{"formula": "CuAu-ordered GaAlAs2", "case": "-1.5% uniaxial strain along [100]", "xc": "DFT (LDA)", "electron band mass [m₀]": 0.14}
{"formula": "LaPt5", "sg": "P6/mmm", "case": "-1.5% biaxial strain in the (0001) plane", "xc": "DFT-PBE", "mean atomic volume [A^3/atom]": 19, "experimental value": "unstrained LaPt5 (P6/mmm): volume 18.42 Å³/atom (diffraction)"}
{"formula": "WMoO4", "sg": "P-6m2", "case": "-3% biaxial strain in the (0001) plane, other dimensions held", "xc": "DFT-PBEsol", "mh* (harmonic average over directions) [m₀]": 0.523}
{"formula": "PbZrO3", "sg": "Pm-3m", "case": "on the lattice of PbTiO3", "xc": "optB88-vdW", "mh* (harmonic average over directions) [m₀]": 0.403}
{"formula": "Li2ScBiS4", "sg": "C2/m", "xc": "GW (G₀W₀@PBE)", "calculated E_gap [eV]": 2.6}
{"formula": "MnFe3Ge8", "sg": "C222", "xc": "DFT-PBE", "electronic density of states near the Fermi level (within about 0.4 eV) [states/eV per atom]": 0.510, "DOS spin polarization near EF [%]": -20.89, "maximum local spin moment [μ_B]": 1.265}
{"formula": "Bi5SbSe2Te7", "sg": "P3m1", "xc": "rVV10", "elastic tensor component C44 [GPa]": 25.30, "Poisson's ratio (Voigt–Reuss–Hill average)": 0.262}
{"formula": "PbHgSTe", "sg": "P4/mmm", "xc": "DFT-PBEsol", "electronic density of states near the Fermi level (within about 0.2 eV) [states/eV per atom]": 0.351, "Fermi velocity averaged over the Fermi surface [10⁵ m/s]": 6.665}
{"formula": "SnSi4C5", "sg": "R3m", "case": "+1.6% uniaxial strain along [0001]", "xc": "GFN1-xTB (tight binding)", "mh* (harmonic average over directions) [m₀]": 1.134, "strain energy [meV/atom]": 3.628, "uniaxial normal stress (compression negative) [GPa]": 6.204}
{"formula": "Y6PbSn", "sg": "P4/mmm", "xc": "DFT-r2SCAN", "electronic density of states near the Fermi level (within about 0.2 eV) [states/eV per atom]": 1.549}
{"formula": "CsLaTi2S6", "sg": "P-6m2", "case": "at 1.5 GPa", "xc": "PW91", "electronic density of states near the Fermi level (within about 0.2 eV) [states/eV per atom]": 0.269}
{"formula": "W2Mo2S7Se", "sg": "P3m1", "case": "-1.5% biaxial strain in the (0001) plane", "xc": "PBE+D3(BJ)", "lattice strain Δd/d0 of the (0001) planes [%]": 0.524}
{"formula": "SnSiO4", "sg": "P2_1/c", "case": "-1.2% biaxial strain in the (001) plane", "xc": "DFT-PBEsol", "mean atomic volume [A^3/atom]": 10}
{"formula": "BaSrF2Cl2", "sg": "Imma", "xc": "DFT-r2SCAN", "unit-cell parameter a [Å]": 6.034, "unit-cell parameter b [Å]": 6.076, "c-axis length [Å]": 14.19, "D_calc [g/cm3]": 4.263, "average nearest-neighbor distance ⟨dNN⟩ [Å]": 2.745, "d_min(Cl–first shell) [Å]": 3.143}
{"formula": "MoCrS2Se2", "sg": "P3m1", "case": "+1.2% biaxial strain in the (0001) plane", "xc": "rev-vdW-DF2", "mean atomic volume [A^3/atom]": 19}
{"formula": "RuIr", "sg": "P-6m2", "case": "-3% biaxial strain in the (0001) plane", "xc": "PET-OMat-S (machine-learned potential)", "strain energy [meV/atom]": 54.56, "⟨σ∥⟩ (tension positive) [GPa]": -22.45}
{"formula": "GaSb", "case": "+1.6% uniaxial strain along [001]", "xc": "PBE+D3", "mean atomic volume [A^3/atom]": 30}
{"formula": "Cd4Zn2S3Se3", "sg": "P3m1", "xc": "PET-OMAD-S (machine-learned potential)", "lowest optical-branch frequency at the BZ center (negative for an imaginary mode) [cm^-1]": 24.08}
{"formula": "MnO2", "sg": "P42nm", "xc": "DFT-PBE", "electron band mass [m₀]": 1.29}
{"formula": "Li2BiPF12", "sg": "P-1", "case": "on the lattice of Li2BiAsF12", "xc": "HSE06@PBE", "calculated direct band gap [eV]": 4.573}
{"formula": "TaW2", "sg": "Fmmm", "case": "-2.4% uniaxial strain along [001]", "xc": "DFT-PBEsol", "mean atomic volume [A^3/atom]": 16}
{"formula": "RuNiSi2", "sg": "Pmn2_1", "xc": "DFT-PBEsol", "remark": "doubtful: it includes the strain energy of another functional's geometry", "ΔEf [eV per atom]": -0.6}
{"formula": "BaPbZr2O6", "sg": "Pmm2", "case": "-3% biaxial strain in the (001) plane, other dimensions held", "xc": "mBJ", "calculated E_gap [eV]": 4.4}
{"formula": "LuInTa2O8", "sg": "P2", "case": "+1.5% biaxial strain in the (001) plane", "xc": "DFT (LDA)", "strain energy [meV/atom]": 4.750, "⟨σ∥⟩ (tension positive) [GPa]": 4.186}
{"formula": "InAuS3", "sg": "Cc", "case": "-0.75% biaxial strain in the (001) plane", "xc": "DFT-PBEsol", "mean atomic volume [A^3/atom]": 23}
{"formula": "SrBaTi2O6", "sg": "P4/mmm", "xc": "MACE-MPA-0 (machine-learned potential)", "ΔEf [eV per atom]": -3.3}
{"formula": "D022 ZrAl3", "xc": "DFT-PBE", "remark": "without LO-TO splitting", "maximum zone-center phonon frequency (no LO-TO splitting) [cm^-1]": 332}
{"formula": "SiGeSeS3", "sg": "P1", "xc": "HSE06@PBE", "calculated direct band gap [eV]": 3.169}
{"formula": "TlGeBrI2", "sg": "Cm", "xc": "DFT-PBE", "lowest optical-branch frequency at the BZ center (negative for an imaginary mode) [cm^-1]": 12.55}
{"formula": "TiVO4", "sg": "Pc", "case": "-1.5% biaxial strain in the (010) plane", "xc": "PW91", "electronic density of states near the Fermi level (within about 0.4 eV) [states/eV per atom]": 0.380, "maximum local spin moment [μ_B]": 0.897}
{"formula": "NiAg", "sg": "R-3m", "case": "+2% biaxial strain in the (11-20) plane", "xc": "DFT-PBE", "lattice strain Δd/d0 of the (11-20) planes [%]": -1.490}
{"formula": "CaCdCl4", "case": "two-dimensional (2D) nanosheet, -3% uniaxial strain in its plane, at right angles to a shortest lattice vector", "xc": "DFT-PBE", "conduction band minimum below the vacuum level [eV]": 4.0}